Computed values

Formula  Symmetry  System  Functional  Remark  Average volume per atom [Å³/atom]  expt.
Ag1 Cu1 Ge1 Hg1 S4  I-4, No. 82  -  PET-OMat-S (machine-learned potential)  -  22  -
GdIr3Pt2  P6/mmm  -  r2SCAN  -  18  -
Zn2Ge2P2SbAs  P1  +1.6% biaxial strain in the (001) plane  LDA  -  22  -
Ta1 W3  P4/mmm, No. 123  -  HISS  -  16  -
Se2 Te1  C2, No. 5  -  optPBE-vdW  -  30  -
zinc germanate (Zn2GeO4)  Cmmm, No. 65  -  HSE06  -  10  Zn2GeO4 (R-3): volume = 13.41 Å³/atom (diffraction)
HfMoSi2C4  P3m1  -1% biaxial strain in the (0001) plane  SevenNet-l3i5 (machine-learned potential)  -  13  -
BaAg2Ga  R-3m  -  LDA  -  25  -
Ag1 Ba2 Mg1  Amm2, No. 38  -  HSE06  -  42  -
RhAu2Zn3  P4/mmm  -  r2SCAN  -  15  -
Au1 Hf1 Nb1 Ti1  P4mm, No. 99  -  SevenNet-l3i5 (machine-learned potential)  doubtful: it relaxed to a cell whose proportions differ from the given one's by over 8%  19  -
Ni2 Si2 Ta1  I4/mmm, No. 139  -  LDA  -  12  -
Hg3ZnSe2STe  Cm  -  r2SCAN  -  28  -
Be1 Se1 Te1 Zn1  R3m, No. 160  -  MACE-MPA-0 (machine-learned potential)  -  23  -
Cu2 Ir1  P-62m, No. 189  -  r2SCAN  -  13  -
cubic magnesium peroxide  -  [001] axis strained uniaxially by -3%  PBEsol  -  9  -
full-Heusler MnCo2Ge  -  at 7.5 GPa  HISS  doubtful: the run may have ended in a false, metastable or unconverged electronic or spin state  11  -
As1 B5 N2 P2  I-4m2, No. 119  -  PBEsol  -  10  -
Ga2 Ge1 Se1  I-42d, No. 122  at 8 GPa  PBEsol+D3(BJ)  -  21  -
Co1 Cs2 F1 S2  P-3m1, No. 164  -  LDA+U  -  20  -
Ca3 La3 Pd2 Pt1 Rh3  C2, No. 5  -  PET-OMat-S (machine-learned potential)  -  24  -
N1 W3  P6322, No. 182  -  r2SCAN  -  13  -
LaSF  P-6m2  -  r2SCAN  -  20  LaSF (P4/nmm): volume = 19.09 Å³/atom (diffraction)
cadmium oxide (CdO)  I4/m, No. 87  [100] axis strained uniaxially by +1.2%  PET-OMAD-S (machine-learned potential)  -  19  unstrained CdO (Fm-3m): volume = 12.94 Å³/atom (diffraction)
Cs1 Ga1 S2  C2, No. 5  -  PET-OMAD-S (machine-learned potential)  -  34  Cs1 Ga1 S2 (C2/c): volume = 30.83 Å³/atom (diffraction)
Hf2 N4 V1 Zr1  P4mm, No. 99  -  PBEsol  not the ground state  11  -
RbKAgRhH6  P3m1  -  rev-vdW-DF2  -  16  -
Cl6 Cs1 Sn1 Y1  P312, No. 149  biaxially strained by -0.75% in the (0001) plane  r2SCAN+SOC  -  38  -
germanium disulfide (GeS2)  Pna21, No. 33  -  r2SCAN  -  24  GeS2 (I-42d): volume = 22.88 Å³/atom (diffraction)
Au2 In1 Pd3  P-6m2, No. 187  -  SOGGA  -  16  -
aluminum phosphide (AlP)  P42/mnm, No. 136  [001] axis strained uniaxially by +1.5%  GFN1-xTB (tight binding)  -  23  -
Ge1 Si3 V1 W1  Amm2, No. 38  -  PET-MAD-S 1.6 (machine-learned potential)  -  13  -